Computed values

Calculations on a two-dimensional crystal of ordered InTe0.5Se0.5 (R3m) (3L) with PBEsol+D3 yield a calculated band gap of 0.4 eV.
With DFT-PBEsol, we obtain for KS2Sb(001) (C2/c) (film thickness 11.7 Å) a calculated band gap of 1.2 eV. Experiment gives bulk KS2Sb (C2/c) a band gap of 1.67 eV (polycrystal, 300 K, database entry flagged as not calculated).
Calculations on orthorhombic BaH2(010) (film thickness 8.2 Å) with DFT-PBE yield a calculated band gap of 2.6 eV.
Calculations on ordered YSc0.5In0.5N2(100) (I-4m2) (film thickness 9.6 Å) with DFT-r2SCAN yield a calculated band gap of 1.6 eV.
Calculations on cubic BaO3Sn with HSE06@PBE yield a calculated band gap of 2.1 eV. As measured, it has a band gap of 3.2 eV (perovskite).
With DFT-r2SCAN, we obtain for LaGeSi (I-4m2) a calculated band gap of 0.0 eV.
Calculations on CdS(10-10) (P63/mmc) (film thickness 9.9 Å) with HSE06@PBE yield a calculated band gap of 1.4 eV. In the lab, bulk CdS (phase not stated) shows a band gap of 2.5 eV (macroscopic crystal).
With DFT-PBEsol, we obtain for PbS2Zn(010) (Cm) (film thickness 3.8 Å) (remark: doubtful: the cells may differ in a second way, such as a distortion that only some of them made, so their differences needn't come from the stated change) a calculated band gap of 2.5 eV.
Calculations on rock salt BrNa(001) (Fm-3m) (film thickness 12.1 Å) with HSE06@PBE yield a calculated band gap of 5.3 eV. In the lab, bulk BrNa (Fm-3m) shows a band gap of 7.1 eV.
Calculations on HfPt2S2Se3Te (Cm) with PBE+D3(BJ) yield a calculated band gap of 0.0 eV.
Calculations on NaS2Yb (R-3m) with DFT-r2SCAN (remark: 4f levels left out) yield a calculated band gap of 2.8 eV. When it is measured, the band gap is 2.7 eV (optical absorption).
With revPBE+D3(BJ), we obtain for a two-dimensional crystal of BrNSn2 (Pmn21) (2L) a calculated band gap of 0.4 eV.
With rSCAN, we obtain for Al2GaIn3N6 (Cm) a calculated band gap of 1.3 eV.
Calculations on ordered Sn0.5Ge0.5Se0.5Te0.5 (R3m) with DFT-HSE06 yield a calculated band gap of 0.6 eV.
With HSE06@PBE, we obtain for GeSeSn2Te2(11-20) (P3m1) (film thickness 6.4 Å) a calculated band gap of 0.6 eV.
With PBE+D3(BJ), we obtain for the (11-20) surface of Ga3As2Sb (P3m1) (8.3 Å film) a calculated band gap of 0.8 eV.
With r2SCAN+D3(BJ), we obtain for CsCaBr3 (P63/mmc) a calculated band gap of 4.8 eV.
With PBE+D3(BJ), we obtain for a sheet of epsilon-InSe (P-6m2) (2 layers) a calculated band gap of 1.1 eV. Experimentally, InSe (P-6m2) has an optical gap of 1.9 eV (film, 2 layers, 300 K, photoluminescence).
Calculations on HfO2 (Pca21) with DFT-HSE06 yield a calculated band gap of 6.0 eV. Experiment gives HfO2 (monoclinic, P21/c) a band gap of 5.7 eV.
Calculations on Cu3In2O6Sc(010) (C2/m) (film thickness 9.8 Å) with r2SCAN+rVV10 yield a calculated band gap of 0.8 eV.
With DFT-r2SCAN, we obtain for CdZnO2 (Cmmm) a calculated band gap of 0.4 eV.
Calculations on F2HK (I4/mcm) with HSE06@PBE yield a calculated band gap of 9.8 eV.
With DFT-PBEsol, we obtain for β-cristobalite O2Si(110) (I-42d) (film thickness 10.6 Å) a calculated band gap of 3.8 eV. Experiment gives bulk O2Si (amorphous, fused silica) a band gap of 9.0 eV (298 K).
Calculations on Al4As3Bi (P-4m2) with HSE06@PBE yield a calculated band gap of 1.2 eV.